Calculated properties

compound	space group	experiment	theory	remark	result
Li2Ni3Co2O8	P-1	-	r2SCAN+U	-	density 5.35 g/cm3; E_hull (compound itself excluded from the hull) 69 meV per atom; DOS at E_F 0.21 per eV per atom
Ga2SbAs	I-42d	GaAs0.5Sb0.5 (alloy, F-43m): band gap 0.81 eV	hybrid DFT (HSE06)	-	calculated minimum direct band gap 0.97 eV
hexagonal CsCdSb	P6̄m2	-	HSE06 with spin-orbit coupling	-	calculated band gap E_g 0.52 eV
NaLi2AsO4	Pmn21	-	DFT (r2SCAN)	-	V/N 11.4 Å^3/atom
orthorhombic LaGdSc₂O₆	Pmc2₁	-	DFT (PBE)	-	total magnetic moment per atom 0.00 μB per atom
tetragonal SrAg₂(CN)₄	I4/mmm	-	DFT (r2SCAN)	-	enthalpy of formation -0.01 eV per atom
orthorhombic Ni₇B₂C	Cmc2₁	-	DFT (r2SCAN)	-	density 8.27 g/cm3; E_hull (compound itself excluded from the hull) 77 meV per atom; atomisation energy per atom 5.37 eV per atom; DOS at E_F 0.51 per eV per atom
orthorhombic Ag₂SiS₃	Cmc2₁	-	r2SCANh	-	enthalpy of formation -0.49 eV per atom
RbMo2F7	I4/mmm	-	r2SCAN+U	-	largest local moment 1.55 Bohr magnetons; saturation magnetic polarisation J_s 0.00 T; energy of the lowest non-ferromagnetic order relative to the ferromagnetic state -14 meV per magnetic atom
orthorhombic BaCdOS	Pnma	-	DFT (r2SCAN)	-	V/N 24.4 Å^3/atom
Cs2PdSe4	Ibam	-	r2SCAN+rVV10	-	V/N 34.2 Å^3/atom
Pb3P2S8	P213	-	r2SCAN+rVV10	-	decomposition energy for release of solid S 0.14 eV per S atom; first-step mass loss due to S release 3.4 %
tetragonal Na₃(O₂)₂	P4̄m2	-	DFT (r2SCAN)	-	total magnetic moment per atom 0.14 μB per atom
Na2S4O6·2H2O	C2	-	r2SCAN+rVV10	-	total magnetic moment per atom 0.00 μB per atom
trigonal CsLuO₂	P3̄m1	-	hybrid DFT (HSE06)	-	enthalpy of formation -2.60 eV per atom
rhombohedral barium calcium carbonate (BaCa(CO₃)₂)	R3m	-	r2SCAN+rVV10	-	total magnetic moment per atom 0.00 μB per atom
GdTiTeI5	P1	-	DFT (r2SCAN)	-	density 4.89 g/cm3; E_hull (compound itself excluded from the hull) 84 meV per atom; atomisation energy per atom 3.32 eV per atom
triclinic Bi₄O₇	P1̄	-	DFT (r2SCAN)	-	r2SCAN electronic dielectric constant 6.10
orthorhombic CaAl₂ThO₆	Pmn2₁	-	PBEsol, quasi-harmonic to first order	-	direction-averaged linear CTE at room temperature from PBEsol 7.4 10⁻⁶/K; mean linear CTE (300–1000 K, PBEsol) 9.3 10⁻⁶/K; Grüneisen γ (PBEsol, 300 K) 1.37; PBEsol temperature derivative of pressure at constant volume at room temperature 4.02 MPa/K
rhombohedral Mn₅Rh₇Te₂	R3̄m	-	PBE with spin-orbit coupling in second variation	-	PBE magnetic anisotropy constant K 1.23 MJ/m³; MCA energy per magnetic site calculated with the PBE functional 0.135 meV; orbital moment at the site with the largest magnetic moment (PBE) 0.015 Bohr magnetons
monoclinic Nb₂Mo₂O₁₁	C2	-	hybrid DFT (HSE06)	-	calculated minimum direct band gap 3.58 eV
cubic CsSnBr3	Pm-3m	-	DFT (r2SCAN)	-	bulk modulus 22 GPa
trigonal gadolinium oxyselenide (Gd₂O₂Se)	P3̄m1	-	DFT (r2SCAN)	-	density 7.83 g/cm3; E_hull (compound itself excluded from the hull) -105 meV per atom; atomisation energy per atom 6.59 eV per atom
trigonal neodymium oxyselenide (Nd₂O₂Se)	P3̄m1	-	DFT (PBE)	4f levels left out	calculated minimum direct band gap 2.69 eV
hexagonal CeCuAl	P6̄2m	-	DFT (PBE)	-	largest local moment 0.54 Bohr magnetons; saturation magnetic polarisation J_s 0.13 T; abs(P(E_F)) 67 %; energy of the lowest non-ferromagnetic order relative to the ferromagnetic state 2 meV per magnetic atom
tetragonal arsenic trioxide (As₂O₃)	P4̄2₁c	As4O6 (monoclinic, P21/c): formation enthalpy -313 kcal/mol (298 K)	DFT (PBE)	-	enthalpy of formation -1.18 eV per atom
cubic NaLi₂Bi	Fm3̄m	-	HSEsol	-	V/N 20.4 Å^3/atom
2H-LiTaS₂	P6₃/mmc	-	r2SCAN+rVV10	-	density 6.75 g/cm3; E_hull (compound itself excluded from the hull) -55 meV per atom; atomisation energy per atom 5.49 eV per atom
tetragonal Li₂FeCrO₄	I4̄m2	-	r2SCAN+U	-	V/N 8.7 Å^3/atom
monoclinic Mo₃S₄	Cm	Mo3S4 (R-3): density 5.2 g/cm³ (X-ray density from lattice parameters)	DFT (r2SCAN)	-	density 5.40 g/cm3; E_hull (compound itself excluded from the hull) 137 meV per atom; atomisation energy per atom 4.80 eV per atom; DOS at E_F 0.25 per eV per atom
monoclinic lead carbonate (PbCO₃)	Cc	PbCO3 (Pnma): volume 13.54 Å³/atom (diffraction)	DFT (r2SCAN)	-	V/N 14.2 Å^3/atom
tetragonal BaBe₂P₂	I4/mmm	-	r2SCAN+rVV10	-	density 4.03 g/cm3; atomisation energy per atom 4.30 eV per atom